formula; symmetry; system; functional; remark; result; experiment
MgVO3; Cmcm; Sb_V, 1/6 substitution; HISS; doubtful; calculated widest gap near the Fermi level 2.847 eV; -
InAl7P5As3; Cm; neutral Cu_i, 32-site supercell; r2SCAN meta-GGA; -; "calculated widest gap near the Fermi level 1.545 eV; calculated gap between filled and empty levels 0.000 eV"; -
ordered Ga0.25Al0.75N; P-4m2; -; TM; -; "calculated widest gap near the Fermi level 3.179 eV; calculated gap between filled and empty levels 3.179 eV"; Ga0.25Al0.75N (alloy, wurtzite, P63mc): band gap = 5.25 eV (film, 300 K, deep-UV photoluminescence)
pyrochlore lanthanum stannate; -; -; TM; -; "calculated widest gap near the Fermi level 3.064 eV; calculated gap between filled and empty levels 3.064 eV"; band gap = 4.5 eV (pyrochlore)
Pb2Sn4S3Se3; P3m1; In_Sn (site 4 of 4), 1/12 substitution; HSE06 hybrid DFT; -; "calculated widest gap near the Fermi level 0.249 eV; calculated gap between filled and empty levels 0.000 eV"; -
Hg3HfS2Cl6; P21/c; Br_Cl (site 2 of 3), 1/24 substitution; DD-RSH-CAM; -; "calculated widest gap near the Fermi level 5.135 eV; calculated gap between filled and empty levels 5.135 eV"; -
ZrTeS4; -; neutral Zr-on-Te antisite in a sheet, 36-atom cell; HSE06 hybrid DFT; -; "calculated widest gap near the Fermi level 2.064 eV; calculated gap between filled and empty levels 2.064 eV"; -
lithium chromium pyrophosphate; P21; -; r2SCAN+rVV10; -; "calculated widest gap near the Fermi level 2.811 eV; calculated gap between filled and empty levels 2.811 eV"; -